Calculated properties

## CGaW2 (space group P63/mmc)
DFT-PBEsol results
formation energy: 0.02 eV/atom

## Co2Ni3Pt2 (space group Cm)
DFT-PBEsol results
formation energy: -0.07 eV/atom

## B3N2P (space group Fmm2)
rev-vdW-DF2 results
median ħω of optical transitions: 4.238 eV

## CuNb16Pt (space group Cmmm), +1.6% biaxial strain in the (010) plane
HISS+SOC results
density of electronic states g(E) within roughly 0.4 eV on either side of the Fermi level: 0.782 states/eV per atom

## CaAuZn3 (space group I4mm)
vdW-DF3-opt2 results
atomic volume: 19.0 Å³ per atom

## Al4Ba (space group I4/mmm), -0.75% biaxial strain in the (001) plane
PET-OMAD-S (machine-learned potential) results
strain energy: 0.713 meV atom⁻¹
avg. in-plane stress (+ = tension): -0.675 GPa

## GaN6Sc5 (space group C2/m)
evGW0@PBEsol results
computed band gap E_g: 1.61 eV

## MnNi4Pt3 (space group P4/mmm), +1% biaxial strain in the (001) plane, other dimensions held
DFT (LDA) results
remark: not the ground state
density of electronic states g(E) within roughly 0.2 eV on either side of the Fermi level: 1.637 states/eV per atom
spin polarization near E_F: -7.48 %
highest spin magnetic moment among all atomic sites: 2.916 μB
E_MAE (easy axis > 0): 0.174 meV atom⁻¹
MAE per unit volume (positive for easy-axis anisotropy): 2.272 MJ/m³
atomic orbital magnetic moment (most magnetic element): 0.012 μB

## Au3CuO8Rb4 (space group Cm), at 1 GPa
DFT-r2SCAN results
atomic volume: 20.3 Å³ per atom

## F6OsRb (space group R-3m)
DFT-r2SCAN results
incompressibility: 21 GPa

## NaCl-type SSn
DFT-r2SCAN results
incompressibility: 58 GPa
measured: SSn (Pnma): bulk modulus = 36.6 GPa (synchrotron powder XRD under pressure)

## Mg4SSe4Zn (space group P1), -2% uniaxial strain along [001]
DFT-HSE06 results
conduction-band effective mass: 0.20 mₑ

## CdMgSe2 (space group Pmmn)
r2SCAN+rVV10 results
remark: doubtful
lowest photon energy hν with α ≥ 10 μm⁻¹: 2.216 eV
extinction coefficient k at 589 nm: 0.417

## Cu4Fr3Rb (space group Pmmm)
DFT-r2SCAN results
mass density: 5.229 g cm⁻³
mean NN distance: 3.691 angstrom
lattice parameter a: 4.306 angstrom
b-axis length: 6.105 angstrom
cell parameter along the c axis: 12.19 angstrom
average Cu-site bond length (first coordination sphere): 3.891 angstrom

## AsHf2Mg2Sb (space group Cmcm), +1% biaxial strain in the (001) plane
DFT-HSE06 results
computed band gap E_g: 0.00 eV

## Ta5Ti3 (space group Im-3m), on the lattice of Ta5W3
DFT-r2SCAN results
density of electronic states g(E) within roughly 0.2 eV on either side of the Fermi level: 1.641 states/eV per atom

## spinel MgNi2O4
SevenNet-0 (machine-learned potential) results
atomic volume: 10.3 Å³ per atom

## CoNi3Sn2 (space group P-3m1), -3.6% biaxial strain in the (0001) plane, other dimensions held
DFT-HSE06 results
density of electronic states g(E) within roughly 0.2 eV on either side of the Fermi level: 0.412 states/eV per atom
strain energy: 54.48 meV atom⁻¹
avg. in-plane stress (+ = tension): -19.80 GPa

## B3Ga2N6Sc (space group P-62m)
rev-vdW-DF2 results
remark: doubtful: it relaxed to a cell whose proportions differ from the given one's by over 8%
atomic volume: 13.3 Å³ per atom

## YMo4Cu3O12 (space group Im-3)
DFT-r2SCAN results
incompressibility: 227 GPa

## Pt2S2Se4Sn (space group P3m1)
vdW-DF results
remark: doubtful: it includes the strain energy of another functional's geometry
formation energy: -0.27 eV/atom

## C32H16O6 (space group P21/c)
HSE06+D3(BJ) results
remark: doubtful: the cell isn't fully relaxed
computed band gap E_g: 1.57 eV

## antifluorite GeMg2, +1% biaxial strain in the (111) plane
DFT-PBEsol results
strain energy: 1.567 meV atom⁻¹
avg. in-plane stress (+ = tension): 1.204 GPa

## CoB (space group P-6m2)
SCAN results
density of electronic states g(E) within roughly 0.2 eV on either side of the Fermi level: 0.397 states/eV per atom
average Fermi velocity: 2.270 10⁵ m/s

## BiIn4 (space group P-3m1)
DFT (LDA) results
density of electronic states g(E) within roughly 0.2 eV on either side of the Fermi level: 0.394 states/eV per atom

## B4Fe3Mo (space group P-1)
DFT-PBEsol results
magnetic moment: 0.52 Bohr magnetons per atom

## NiCo4Ge2 (space group R-3m)
DFT-PBEsol results
density of electronic states g(E) within roughly 0.2 eV on either side of the Fermi level: 1.033 states/eV per atom
spin polarization near E_F: -30.14 %
highest spin magnetic moment among all atomic sites: 0.588 μB

## As3BiTe6 (space group P21/m)
PET-MAD-S 1.6 (machine-learned potential) results
atomic volume: 34.1 Å³ per atom

## C12H20CoN2O12 (space group C2/m), at 0.5 GPa
rVV10 results
magnetic moment: 0.06 Bohr magnetons per atom

## Al2In4Sr3 (space group C2/m)
DFT-r2SCAN results
softest optical mode frequency at q = 0 (negative if unstable): 45.96 cm-1

## CaINSr (space group R-3m)
DFT-PBEsol results
incompressibility: 51 GPa

## LiMnAs (space group P4/nmm), -0.5% biaxial strain in the (100) plane
DFT (LDA) results
highest spin magnetic moment among all atomic sites: 3.490 μB
measured: unstrained LiMnAs (tetragonal, antiferromagnetic, P4/nmm): ordered moment = 3.72 μB (for Mn, 1.6 K, neutron powder diffraction)